Calculated properties

formula  symmetry  method  remark  result  lab value
CdI2-type ZrSe2  -  r²SCANh  -  lattice parameter a 3.811 Å; cell parameter along the c axis 6.422 Å  a = 3.77, c = 6.138 Å (octahedral, metal-rich sample)
ilmenite NiTiO3  R-3  PBEsol+U, on the crystal relaxed again in that, with a U of 6.2 eV on Ni  -  highest zone-center phonon frequency with LO-TO splitting 760 cm-1  -
portlandite Ca(OH)2  -  r²SCAN  -  formation enthalpy -2.02 eV atom⁻¹  formation enthalpy -235.8 kcal/mol, or -2.045 eV/atom (portlandite, 298 K)
CsCl-type ScPd  -  vdW-DF3-opt2  -  atomic volume 17.7 Å³ per atom  volume 17.69 Å³/atom (diffraction)
wurtzite-stannite Cu2CdSiS4  -  GGA-PBEsol  -  formation enthalpy -0.55 eV atom⁻¹  -
LiSn2As2  R-3m, no. 166  GGA-PBE  -  atomic volume 24.1 Å³ per atom  -
antifluorite Na2Se  -  optB88-vdW  -  lattice parameter a 6.798 Å  a = 6.823 Å (antifluorite)
KInSe2  C2/c, no. 15  B3LYP  -  calculated direct gap Eg^dir 2.58 eV  KInSe2 (C2/c): optical gap 2.71 eV (at an unstated temperature, from a Tauc plot of absorption, on a film)
chalcopyrite CuGaS2  I-42d  vdW-DF-cx  without LO-TO splitting  ω_max(Γ) 354 cm-1  highest zone-centre phonon 372 cm⁻¹ (chalcopyrite, Raman spectroscopy)
LaCuOTe  P4/nmm, no. 129  optB86b-vdW  -  lattice parameter a 4.167 Å; cell parameter along the c axis 9.255 Å  a = 4.181, c = 9.344 Å
gamma′-Fe4N  -  optB86b-vdW  -  spin magnetic moment of Fe 2.96 Bohr magnetons  ordered moment 2.98 μB (E2_1 cubic, for Fe, 1a site)
CuNb3O8  P21/c, no. 14  HSE06+D3  -  atomic volume 11.4 Å³ per atom  volume 11.67 Å³/atom (diffraction)
D03 Fe3Si  -  vdW-DF-cx  -  total magnetic moment per atom 1.23 μB per atom  saturation moment per atom 1.21 μB (D0_3 (AlFe3 type), 6.5 K)
α-Cr  -  vdW-DF2  -  polycrystalline shear modulus G 111 GPa; isotropic Young's modulus 272 GPa; isotropic Poisson's ratio 0.225; C11 382 GPa; C12 56.3 GPa; C13 56.3 GPa  shear modulus 115 GPa (293 K, isotropic aggregate), Young's modulus 290 GPa (bcc), Poisson's ratio 0.21 (polycrystal, 295 K), C11 346 GPa (single crystal), C12 67.8 GPa (single crystal, 293 K)
RbBiGeS4  P21/c, no. 14  PBE0  -  calculated direct gap Eg^dir 3.71 eV  -
cubic ZnTe  -  GGA-PBE  without LO-TO splitting  ω_max(Γ) 168 cm-1  highest zone-centre phonon 177 cm⁻¹ (zinc blende, single crystal, 300 K, off-resonance Raman)